DFT (r2SCAN) run on orthorhombic CoPt3Ni3 (space group Imm2) finished: net moment = 0.8 μB per atom
DFT (PBEsol) run on orthorhombic La6Ni4N6Sb3P (space group Amm2) finished: volume = 17 Å³ per atom
hybrid DFT (HSE06) run on cubic lanthanum zirconate (space group Fd-3m), Si dopant on an O site (Si(O)) (next to 4 La), 1 in 28 finished: substitution energy = 11.3 eV
DD-RSH-CAM run on monoclinic Mg3ZnO4 (space group C2/c) finished: calculated widest gap near the Fermi level = 7.132 eV, calculated gap between filled and empty levels = 7.132 eV
DFT (r2SCAN) run on monoclinic zinc tungstate (space group P21/c) finished: volume = 11 Å³ per atom [measured: ZnWO4 (P2/c): volume = 11.07 Å³/atom (293 K, diffraction)]
PBEsol+DMFT run on orthorhombic HfFeIn5 (space group Pmmm), neutral Hf antisite on the Fe site (Hf(Fe)), 28-atom cell finished: largest lasting moment of a d shell in the paramagnet = 1.654 μB, largest instantaneous moment of a d shell = 2.169 μB
DFT (LDA) run on tetragonal CaPd2Ag4 (space group I4/mmm), neutral Ag antisite on the Pd site (Ag(Pd)), 28-atom cell finished: density of states within about 0.4 eV of the Fermi level = 0.325 states/eV per atom
HISS run on Ga5N2P2As (space group Imm2), (100) surface, 7.3 Å film finished: calculated smallest direct gap = 1.525 eV